Computed values

Compound	Space group	Case	Functional	Remark	Result	measured
Sb2O5	Fdd2	-1% biaxial strain in the (001) plane	r²SCAN+D3(BJ)-ATM	-	average high-frequency dielectric constant 3.866; isotropically averaged refractive index n(λ → ∞) 1.966	unstrained Sb2O5 (phase not stated): refractive index = 2 (mean index)
1T-HfSe<sub>2</sub>	-	-	r²SCAN+D3(BJ)	without LO-TO splitting	highest Γ-point phonon frequency 222 cm-1	-
SiSn	Imm2	at 1 GPa	WC	-	calculated electronic band gap 0.00 eV	-
AuSnSb	P3m1	P = 3 GPa	HSE06	-	lowest zone-center optical phonon frequency (negative if imaginary) 97.68 cm-1	-
MgHfN<sub>2</sub>	I-42d	-	LAK	doubtful: it includes the strain energy of another functional's geometry	enthalpy of formation -1.54 eV/atom	-
NiP<sub>2</sub>	Pnnm	at the lattice parameters of NiAs<sub>2</sub>	r2SCAN	-	electronic density of states near the Fermi level (within about 0.2 eV) 0.374 states/eV per atom	-
ScLiSTe	R-3m	-	PBEsol	-	effective mass of electrons 1.93 m_0	-
Au<sub>3</sub>In	Pmm2	-	r2SCAN	-	cell volume per atom 18.7 Å^3/atom	Au3In (Pmmn): volume = 17.98 Å³/atom (diffraction)
Sr<sub>2</sub>Ca<sub>2</sub>Cd<sub>2</sub>As<sub>2</sub>SbP	Cm	-	LAK	doubtful: it includes the strain energy of another functional's geometry	enthalpy of formation -0.99 eV/atom	-
Hf<sub>2</sub>Au<sub>3</sub>Li	P4mm	at the lattice parameters of Hf<sub>2</sub>Au<sub>3</sub>Cu	r2SCAN	-	mean NN distance 2.787 Å; average Li-site bond length (10 nearest neighbors) 2.832 Å	-
In<sub>4</sub>GaP<sub>2</sub>Sb<sub>3</sub>	R3m	under biaxial strain of +0.8% in the (0001) plane	r2SCAN	-	ΔE vs. the undeformed cell 1.313 meV per atom; average of the two in-plane principal stresses (tension taken as positive) 0.865 GPa	-
Re	Pm-3n	-	PBEsol	-	electronic density of states near the Fermi level (within about 0.2 eV) 1.035 states/eV per atom	-
SrZrSi2O7	C2	+2% biaxial strain in the (001) plane, other dimensions held	HSEsol	-	calculated electronic band gap 6.15 eV	-
KRbMg<sub>3</sub>GeP<sub>4</sub>	P2	-	r2SCAN	doubtful	hole effective mass m<sub>h</sub>* harmonically averaged over directions 0.893 m_0	-
Rh<sub>3</sub>Ir	Pm-3m	-	PBEsol	without LO-TO splitting	highest Γ-point phonon frequency 232 cm-1	-
Ba4AsBiO	I4mm	-	SevenNet-l3i5 (machine-learned potential)	-	enthalpy of formation -1.50 eV/atom	-